GdFeO3 (space group Pnma) by r²SCAN0 => bulk modulus B 206 GPa [measured: bulk modulus = 182 GPa (GdFeO3-type perovskite, isothermal, from high-pressure compression)]
CsLu7S11 (space group #64), using the r2SCAN-rVV10 relaxed structure by HSE06 => calculated smallest direct gap 2.87 eV
L12 ScAl3 (space group Pm-3m) by HSE06 => cell length a 4.092 Å [measured: a = 4.104 Å (cubic)]
frankdicksonite (BaF2) by PBE+D3 => TO phonon frequency at Γ 173 cm-1 [measured: zone-centre TO phonon = 189 cm⁻¹ (infrared absorption maximum)]
rock-salt AgCl (space group #225) by MACE-MPA-0 (a learned potential that was trained on PBE), at its own relaxed structure and not DFT's => formation energy -0.43 eV per atom [measured: formation enthalpy = -127 kJ/mol (cubic, 293 K)]
O4SeSr (space group #14) by LAK => cell length a 6.898 Å, unit-cell parameter b 7.376 Å, cell length c 8.690 Å, angle between the a and c axes 127.14 ° [measured: b = 7.34 Å (single crystal, single-crystal X-ray diffraction, on the paper's own axes)]
pyrite-type MnSe2 (space group Pa-3) by BLYP (remark: in its own antiferromagnetic order) => magnetization M 0.00 μB/atom [measured: MnSe2 (P-3m1): saturation moment per atom = 1.3 μB (monolayer, film, approximate, MBE-grown on GaSe-seeded GaAs)]
SrHI3O9 (space group P21/c) by vdW-DF3-opt2 => formation energy -1.01 eV per atom